| Formula | Symmetry | System | Theory | Remark | Result | measured |
|---|---|---|---|---|---|---|
| monoclinic calcium metavanadate (CaV2O6) | #12 | - | r2SCANh | - | static dielectric constant κ 10.7 | static permittivity = 10.2 (powder, microwave dielectric measurement) |
| β-SrCN2 | R-3m | - | revPBE | - | calculated E_gap 3.41 eV | - |
| Ba3P3O10Cl | Pca21 | - | MS2 | - | formation energy -2.80 eV per atom | - |
| rhombohedral FLiBe (Li2BeF4) | #148 | - | HSE06 | - | calculated E_gap 9.99 eV | - |
| tetragonal lanthanum copper oxysulfide (LaCuOS) | #129 | - | rVV10 | - | lattice parameter along the a axis 4.026 angstrom; c lattice constant 8.582 angstrom | a = 3.996, c = 8.517 Å (diffraction) |
| A15 Nb3Pb | - | - | r2SCANh | - | formation energy -0.02 eV per atom | formation enthalpy = -41.6 kJ/mol (high-temperature direct synthesis calorimetry) |
| cubic CeRh3 intermetallic | #221 | - | LAK | - | average volume per atom 17.4 Å3/atom | volume = 16.28 Å³/atom (diffraction) |
| rhombohedral SnP2S6 | #146 | geometry: r2SCAN-rVV10 | G0W0 from r2SCAN, plus r2SCAN's shift by spin-orbit coupling | - | calculated minimum direct band gap 2.67 eV | - |
| spinel Sn3N4 | Fd-3m | - | r2SCAN+rVV10 | - | lattice parameter along the a axis 9.016 angstrom | a = 9.037 Å (γ, spinel) |
| thenardite-type cadmium orthosilicate | - | - | MS2 | - | formation energy -1.86 eV per atom | - |
| HfGeO4 | I41/a | - | vdW-DF3-opt2 | - | formation energy -2.79 eV per atom | - |
| olivine lithium iron phosphate | - | - | r2SCAN+D3 | D3 may have made this false | site-resolved spin magnetic moment of Fe 3.39 μB | ordered moment = 3.93 μB (olivine, single crystal, for Fe, 10 K, single-crystal neutron diffraction) |
| rock-salt NaBr | Fm-3m | on the r2SCAN+D4 structure | r2SCAN | - | optical permittivity ε_opt 2.73 | electronic permittivity = 2.62 (square of refractive index, labelled sodium D line) |
| cubic SrTiO3 | Pm-3m | - | HSE06 | - | C33 356 GPa; C44 126 GPa; C66 126 GPa | C44 = 121.5 GPa (cubic, single crystal, 298 K, adiabatic) |
| stibnite-type bismuth sulfide | - | - | PBE | the highest of several in any direction | ωLO(Γ) 289 1/cm | - |
| Tl3AsSe3 | R3m | - | r2SCANh | - | calculated E_gap 1.46 eV | band gap = 1.3 eV |
| tetragonal lutetium nickel borocarbide (LuNi2B2C) | #139 | - | HSE06+D3 | - | C33 301 GPa; C44 69.2 GPa; C66 153 GPa | C33 = 306.8 GPa (77 K, ultrasonic phase method), C44 = 59.7 GPa (77 K, ultrasonic phase method), C66 = 157.1 GPa (77 K, ultrasonic phase method) |
| magnetite (iron(II,III) oxide) | #227 | - | LAK | - | average volume per atom 10.8 Å3/atom | volume = 10.53 Å³/atom (8 K, diffraction) |
| CdI2-type cobalt(II) bromide | - | - | r2SCAN | - | lattice parameter along the a axis 3.747 angstrom; c lattice constant 6.400 angstrom | a = 3.728 Å (CdI2 type) |
| orthorhombic BiMn2O5 (bismuth manganese oxide) | #55 | - | LDA | of the electrons alone, at long wavelengths | optical index n 3.76; refractive index anisotropy (Δn) 0.373 | - |
| monoclinic germanium phosphide | - | geometry: r2SCAN-rVV10 | CAM-B3LYP | - | calculated minimum direct band gap 3.84 eV | band gap = 0.9 eV |
| rock-salt tin telluride | #225 | geometry: r2SCAN | PBE0 | - | calculated E_gap 0.73 eV | band gap = 0.2 eV |
| Cs3Sb2I9 | P-3m1 | - | B3LYP | - | calculated E_gap 2.67 eV | band gap = 2.05 eV (layered perovskite) |
| rock-salt potassium fluoride | - | - | LDA | - | average volume per atom 17.2 Å3/atom | volume = 19.11 Å³/atom (diffraction) |
| KAg2PS4 | I-42m | on the r2SCAN structure | G0W0 from r2SCAN, plus r2SCAN's shift by spin-orbit coupling | - | calculated E_gap 2.48 eV | band gap = 2.92 eV (powder, optical absorption edge) |
| alpha-tin monosulfide | - | - | r2SCAN | - | sound velocity, longitudinal 3.14 km/s; shear sound velocity 1.91 km/s; θ_Debye 208 K | longitudinal speed of sound = 3715 m/s (ultrasonic pulse echo), transverse speed of sound = 1701 m/s, or 1.701 km/s (ultrasonic pulse echo), Debye temperature = 190 K (effective lattice temperature seen by Sn, high-temperature region, 119Sn Mössbauer recoil-free fraction) |
| PrFe4P12 | Im-3 | - | LDA | 4f moments left out | site-resolved spin magnetic moment of Fe 0.00 μB | - |
| orthorhombic chromium diantimonide (CrSb2) | #58 | - | r2SCAN0 | - | lattice parameter along the a axis 6.250 angstrom; lattice parameter b 7.031 angstrom; c lattice constant 3.252 angstrom | a = 6.028, b = 6.874, c = 3.272 Å (powder, on the paper's own axes) |
| orthorhombic BaGd2ZnO5 (barium gadolinium zinc oxide) | #62 | - | PBE | - | net spin moment 0.00 μB/atom | - |
| C15 HfV2 | - | - | optB86b-vdW | - | incompressibility 153 GPa | bulk modulus = 117 GPa (sound velocity) |
| rhombohedral cadmium chloride (CdCl2) | #166 | geometry: r2SCAN-rVV10 | G0W0 from r2SCAN | - | calculated minimum direct band gap 6.19 eV | band gap = 6.4 eV (single crystal, near-normal-incidence reflectance) |
| cadmium telluride (CdTe) | - | - | MS2 | - | calculated E_gap 1.00 eV | band gap = 1.44 eV (298 K) |